| Crystal | Space group | measured | Theory | Bulk modulus [GPa] |
|---|---|---|---|---|
| PbHf(BO3)2 | R-3 | - | r²SCAN | 116 |
| AgBrF4 | C2/m | - | r2SCAN+rVV10 | 37 |
| lanthanum oxytelluride | I4/mmm | - | r²SCAN | 72 |
| Li2NiZnGa2 | P-3m1 | - | r²SCAN | 82 |
| SrSiP2 | I-42d | - | r2SCAN+rVV10 | 62 |
| NaPH2S4 | P2_1 | - | r2SCAN+rVV10 | 14 |
| lithium calcium silicate | I-42m | - | r²SCAN | 103 |
| sodium aluminium hydride | I4_1/a | - | r²SCAN | 21 |
| A-type holmia | - | Ho2O3 (Ia-3): bulk modulus 134 GPa (293 K) | r²SCAN | 161 |
| GdNi4B4 | P4_2/n | - | r²SCAN | 202 |
| TiO2-II | Pbcn | bulk modulus 258 GPa (powder) | r²SCAN | 229 |
| sodium teflate | P1 | - | r²SCAN | 11 |